CdZnS2 (space group P-4m2) by PBEsol => isotropic shear modulus μ (Hill approximation) 24.07 GPa, Young's modulus (Voigt–Reuss–Hill average) 64.80 GPa, C11 108.6 GPa, C12 38.57 GPa, C13 61.06 GPa
tetragonal Zn2SSe (space group P-4m2), (001) plane strained biaxially by -2% by PBEsol => isotropic shear modulus μ (Hill approximation) 30.96 GPa, Young's modulus (Voigt–Reuss–Hill average) 81.98 GPa, C11 129.2 GPa, C12 38.38 GPa, C13 63.35 GPa
zincblende HgS by LDA => isotropic shear modulus μ (Hill approximation) 15.81 GPa, Young's modulus (Voigt–Reuss–Hill average) 43.99 GPa, C11 78.04 GPa, C12 61.70 GPa, C44 24.56 GPa, VRH Poisson's ratio 0.391 [experiment: C11 = 81.3 GPa (cubic), C12 = 62.2 GPa (β, 300 K), C44 = 26.4 GPa (β, 300 K)]
tetragonal W7Ta (space group P-4m2) by EAM (force field) => isotropic shear modulus μ (Hill approximation) 125.2 GPa, Young's modulus (Voigt–Reuss–Hill average) 323.5 GPa, C11 484.8 GPa, C12 138.8 GPa, C13 143.1 GPa, C33 510.3 GPa
B2NP (space group Amm2) by PET-MAD-S 1.6+D3(BJ) (machine-learned potential) => isotropic shear modulus μ (Hill approximation) 91.15 GPa, Young's modulus (Voigt–Reuss–Hill average) 232.6 GPa, VRH Poisson's ratio 0.276, polycrystalline longitudinal sound velocity 10.57 km s⁻¹, isotropic aggregate VS 5.878 km s⁻¹, Debye temperature from elastic wave velocities 890.6 K
beta-brass (ZnCu) (space group Pm-3m) by MACE-MPA-0 (machine-learned potential) => isotropic shear modulus μ (Hill approximation) 33.88 GPa, Young's modulus (Voigt–Reuss–Hill average) 92.33 GPa, C11 120.7 GPa, C12 107.4 GPa, C44 83.71 GPa, VRH Poisson's ratio 0.362 [experiment: shear modulus = 36.9 GPa (298 K, Hill average of single-crystal elastic constants, ultrasonic), C11 = 129.1 GPa (bcc, single crystal, ordered), C12 = 110 GPa (B2, single crystal, 298 K), C44 = 82.4 GPa (298 K, adiabatic), Poisson's ratio = 0.356 (298 K, adiabatic, Hill average of single-crystal elastic constants, ultrasonic); ZnCu (bcc): Young's modulus = 98.067 GPa (polycrystal)]
rocksalt SnAs by PET-OMat-S (machine-learned potential) => isotropic shear modulus μ (Hill approximation) 38.60 GPa, Young's modulus (Voigt–Reuss–Hill average) 96.83 GPa, C11 163.0 GPa, C12 17.08 GPa, C44 24.47 GPa, VRH Poisson's ratio 0.254
niningerite (MgS) by PBEsol => isotropic shear modulus μ (Hill approximation) 54.96 GPa, Young's modulus (Voigt–Reuss–Hill average) 133.6 GPa, C11 153.1 GPa, C12 40.97 GPa, C44 54.22 GPa
tetragonal Ca2As (space group I4/mmm) by PET-OMAD-S (machine-learned potential) => isotropic shear modulus μ (Hill approximation) 31.55 GPa, Young's modulus (Voigt–Reuss–Hill average) 75.41 GPa, C11 75.85 GPa, C12 13.61 GPa, C13 21.57 GPa, C33 115.3 GPa
tetragonal Al2PAs (space group I-42d) by PET-OMAD-S (machine-learned potential) => isotropic shear modulus μ (Hill approximation) 38.89 GPa, Young's modulus (Voigt–Reuss–Hill average) 99.63 GPa, C11 109.8 GPa, C12 58.16 GPa, C13 58.94 GPa, C33 111.0 GPa
tetragonal HgZnTe2 (space group P-4m2) by PBEsol => isotropic shear modulus μ (Hill approximation) 17.57 GPa, Young's modulus (Voigt–Reuss–Hill average) 46.78 GPa, C11 73.40 GPa, C12 26.48 GPa, C13 39.02 GPa, C33 60.64 GPa
inverse perovskite Sr3NSb by PET-OMAD-S (machine-learned potential) => isotropic shear modulus μ (Hill approximation) 44.01 GPa, Young's modulus (Voigt–Reuss–Hill average) 102.2 GPa, C11 114.3 GPa, C12 18.33 GPa, C44 41.52 GPa, highest phonon frequency at q = 0 for the cell used in the calculation 244.6 cm^-1
beta-cristobalite SiO2 (space group I-42d), (001) plane strained biaxially by +3% by PBEsol => isotropic shear modulus μ (Hill approximation) 27.77 GPa, Young's modulus (Voigt–Reuss–Hill average) 58.26 GPa, C11 89.19 GPa, C12 -45.33 GPa, C13 10.81 GPa [experiment: unstrained SiO2 (amorphous, fused quartz): shear modulus = 31.2 GPa (298 K); unstrained SiO2 (amorphous, fused silica): Young's modulus = 73.1 GPa (298 K)]
α-CsCl (space group Pm-3m) by AM05 => isotropic shear modulus μ (Hill approximation) 9.53 GPa, Young's modulus (Voigt–Reuss–Hill average) 24.12 GPa, C11 37.01 GPa, C12 7.16 GPa, C44 7.00 GPa [experiment: shear modulus = 10.1 GPa (298 K, Hill average of single-crystal elastic constants, ultrasonic), Young's modulus = 25 GPa, C11 = 36.4 GPa (single crystal, 293 K, ultrasonic), C12 = 9.2 GPa (cesium chloride), C44 = 8 GPa (single crystal, 293 K, ultrasonic)]
trigonal ZnHgSe2 (space group P3m1) by PBE+D3(BJ) => isotropic shear modulus μ (Hill approximation) 16.96 GPa, Young's modulus (Voigt–Reuss–Hill average) 46.00 GPa, C11 72.64 GPa, C12 43.09 GPa, C13 37.63 GPa, C33 101.5 GPa
CdGeO3 ilmenite (space group R-3) by PET-OMAD-S (machine-learned potential) => isotropic shear modulus μ (Hill approximation) 52.84 GPa, Young's modulus (Voigt–Reuss–Hill average) 143.1 GPa, C11 297.6 GPa, C12 143.3 GPa, C13 99.20 GPa, C33 221.1 GPa
zircon-type LuPO4 (space group I41/amd), at 12 GPa by PBEsol => isotropic shear modulus μ (Hill approximation) 76.46 GPa, Young's modulus (Voigt–Reuss–Hill average) 205.4 GPa, C11 412.4 GPa, C12 68.24 GPa, C13 142.5 GPa [experiment: LuPO4 (I41/amd) at ambient pressure: shear modulus = 73.3 GPa (Hill average of elastic constants measured by Brillouin scattering), Young's modulus = 192.1 GPa (Hill average of elastic constants measured by Brillouin scattering), C11 = 320 GPa (Brillouin scattering), C12 = 36 GPa (Brillouin scattering), C13 = 115 GPa (Brillouin scattering)]
trigonal Al2BAs3 (space group P3m1) by PBEsol => isotropic shear modulus μ (Hill approximation) 47.03 GPa, Young's modulus (Voigt–Reuss–Hill average) 118.5 GPa, C11 142.3 GPa, C12 45.00 GPa, C13 44.36 GPa
HgZn2Se2Te (space group P3m1) by PBE => isotropic shear modulus μ (Hill approximation) 19.81 GPa, Young's modulus (Voigt–Reuss–Hill average) 52.04 GPa, C11 75.24 GPa, C12 32.14 GPa, C13 29.10 GPa, C33 88.58 GPa
α-LiAlO2 by PBEsol => isotropic shear modulus μ (Hill approximation) 109.5 GPa, Young's modulus (Voigt–Reuss–Hill average) 263.9 GPa, C11 414.8 GPa, C12 88.65 GPa, C13 32.00 GPa
KH (space group Fm-3m) by LDA => isotropic shear modulus μ (Hill approximation) 12.62 GPa, Young's modulus (Voigt–Reuss–Hill average) 30.54 GPa, C11 39.91 GPa, C12 6.37 GPa, C44 10.42 GPa, highest phonon frequency at q = 0 for the cell used in the calculation 685.7 cm^-1
tetragonal Ba2SeO (space group P4/mmm) by PBEsol => isotropic shear modulus μ (Hill approximation) 28.02 GPa, Young's modulus (Voigt–Reuss–Hill average) 70.59 GPa, highest phonon frequency at q = 0 for the cell used in the calculation 178.8 cm^-1, VRH Poisson's ratio 0.260, polycrystalline longitudinal sound velocity 4.056 km s⁻¹, isotropic aggregate VS 2.311 km s⁻¹
Sr (space group Fm-3m) by PBEsol => isotropic shear modulus μ (Hill approximation) 6.45 GPa, Young's modulus (Voigt–Reuss–Hill average) 16.53 GPa, C11 15.81 GPa, C12 10.96 GPa, C44 12.12 GPa, VRH Poisson's ratio 0.281 [experiment: shear modulus = 6.03 GPa, Young's modulus = 15.7 GPa (fcc, 300 K, annealed), C11 = 14.7 GPa (single crystal, 298 K), C12 = 9.9 GPa (single crystal, 298 K), C44 = 9.9 GPa (from measured phonon spectra), Poisson's ratio = 0.28 (α (A1), 298 K)]
chalcopyrite CuInSe2 (space group I-42d) by PBEsol => isotropic shear modulus μ (Hill approximation) 22.49 GPa, Young's modulus (Voigt–Reuss–Hill average) 60.29 GPa, C11 80.49 GPa, C12 53.99 GPa, C13 54.11 GPa, C33 81.27 GPa [experiment: shear modulus = 21.81 GPa (polycrystal, 295 K, from pulse-echo speeds of sound), Young's modulus = 68.8 GPa (chalcopyrite, ultrasound)]
cubic HfPtSi (space group F-43m), (111) plane strained biaxially by -0.75% by PBEsol => isotropic shear modulus μ (Hill approximation) 71.30 GPa, Young's modulus (Voigt–Reuss–Hill average) 189.1 GPa, total energy per atom referenced to zero strain 2.260 meV atom⁻¹, mean in-plane stress σ∥ (positive = tensile) -2.318 GPa, VRH Poisson's ratio 0.326
zinc-blende BeS (space group F-43m) by PET-OMAD-S (machine-learned potential) => isotropic shear modulus μ (Hill approximation) 62.56 GPa, Young's modulus (Voigt–Reuss–Hill average) 153.2 GPa, C11 151.3 GPa, C12 63.28 GPa, C44 79.15 GPa, VRH Poisson's ratio 0.224
ZnTe, +1% uniaxial deformation along [111] by PBEsol => isotropic shear modulus μ (Hill approximation) 24.10 GPa, Young's modulus (Voigt–Reuss–Hill average) 62.37 GPa, total energy per atom referenced to zero strain 0.374 meV atom⁻¹, VRH Poisson's ratio 0.294, polycrystalline longitudinal sound velocity 3.802 km s⁻¹ [experiment: unstrained ZnTe (F-43m): shear modulus = 23.5 GPa, Poisson's ratio = 0.3, longitudinal speed of sound = 3.8 km/s (298 K); unstrained ZnTe (zincblende, F-43m): Young's modulus = 64 GPa (isotropic polycrystal average)]
layered LiRhO2, (0001) plane strained biaxially by -2% by PBEsol => isotropic shear modulus μ (Hill approximation) 52.38 GPa, Young's modulus (Voigt–Reuss–Hill average) 140.0 GPa, C11 263.8 GPa, C12 136.2 GPa, C13 88.04 GPa
SiGe (space group P-6m2) by PBEsol => isotropic shear modulus μ (Hill approximation) 56.08 GPa, Young's modulus (Voigt–Reuss–Hill average) 136.9 GPa, C11 167.3 GPa, C12 45.87 GPa, C13 29.84 GPa
tetragonal AlBN2 (space group P-4m2) by PBEsol => isotropic shear modulus μ (Hill approximation) 179.8 GPa, Young's modulus (Voigt–Reuss–Hill average) 440.6 GPa, C11 566.1 GPa, C12 39.84 GPa, C13 171.4 GPa
hexagonal TaZr2NbN4 (space group P-6m2) by PET-MAD-S 1.6 (machine-learned potential) => isotropic shear modulus μ (Hill approximation) 179.0 GPa, Young's modulus (Voigt–Reuss–Hill average) 429.8 GPa, C11 483.1 GPa, C12 134.2 GPa, C13 95.90 GPa, C33 533.5 GPa
tetragonal Ta2CuAl (space group P4/mmm) by PET-OMat-S (machine-learned potential) => isotropic shear modulus μ (Hill approximation) 60.06 GPa, Young's modulus (Voigt–Reuss–Hill average) 160.5 GPa, C11 285.9 GPa, C12 91.10 GPa, C13 128.8 GPa, C33 209.3 GPa